Within r2SCAN meta-GGA, YSc2MgAu4 (R-3m) is found to have a heat of formation of -0.81 eV per atom.

Within r2SCAN meta-GGA, PtNi (#1) is found to have a heat of formation of -0.08 eV per atom. When PtNi (P4/mmm) is measured, the formation enthalpy is -19 kJ/mol (298 K, calorimetry).

Within r2SCAN meta-GGA, Mo6ThK8O24 (#2) is found to have a heat of formation of -2.42 eV per atom.

VCa2K3F9 (#164) was studied in r²SCAN+U, where its heat of formation equals -3.49 eV per atom.

Within r2SCAN meta-GGA, Y3RuIn3Sn2 (P-62m) is found to have a heat of formation of -0.67 eV per atom.

Within r2SCAN meta-GGA, Sr5Pd2 (C2/c) is found to have a heat of formation of -0.40 eV per atom.

Within r2SCAN meta-GGA, Ga3Cu2Mg2 (#12) is found to have a heat of formation of -0.17 eV per atom.

Mo9Tl2S11 (#148) was studied in r2SCAN meta-GGA, where its heat of formation equals -0.76 eV per atom.